DFT results

Task: estimate the PBE result for ordered Ga0.25In0.75P0.5Sb0.5 [R3m, no. 160].
Answer: volumetric mass density 4.997 g/cm³, mean NN distance 2.647 Å, lattice parameter a 4.376 Å, unit-cell edge length c 43.26 Å and average nearest-neighbor distance at the 4-coordinate In site 2.717 Å

Q: What does r²SCAN give for Sn2Si3Ge5 [Imm2]?
A: The lattice parameter a is 4.070 Å, the unit cell dimension b is 20.35 Å, the unit-cell edge length c is 5.784 Å, the volumetric mass density is 4.748 g/cm³, the mean NN distance is 2.448 Å and the shortest center-to-vertex distance in the Si coordination polyhedron is 2.406 Å.

Q: What does PET-OMat-S (machine-learned potential) give for RbCuTiN2 [P-4m2, no. 115]?
A: The E_form is -0.56 eV atom⁻¹.

Task: estimate the RPBE result for a sheet of lead(II) chloride (uniaxially strained by +0.5% along a shortest lattice vector).
Answer: electron affinity 4.18 eV

Task: estimate the PBE result for 2H-copper scandium oxide [P6_3/mmc, no. 194].
Answer: conduction-band effective mass 1.08 m₀

As measured, Ni (Fm-3m) has a volume of 10.94 Å³/atom (diffraction).
Q: What does revTPSS give for fcc nickel?
A: The average volume per atom is 10.4 Å³ per atom.

Task: estimate the LAK result for HfTiV2O8 [Imm2] (+1.6% biaxial strain in the (001) plane).
Answer: density of states N(E) averaged over approximately EF ± 0.4 eV 0.307 states/eV per atom, spin polarization ratio near the Fermi energy 99.97 % and largest local magnetic moment (spin contribution) 1.093 μ_B

Q: What does PBEsol give for Li2FeTe2 [P-4m2, no. 115] (-0.5% isotropic strain within the (001) plane) (remark: not the ground state)?
A: The density of states N(E) averaged over approximately EF ± 0.2 eV is 0.895 states/eV per atom, the spin polarization ratio near the Fermi energy is -83.27 %, the largest local magnetic moment (spin contribution) is 3.210 μ_B, the energy difference ΔE with respect to the unstrained lattice is 0.189 meV/atom and the mean in-plane stress (negative in compression) is -0.204 GPa.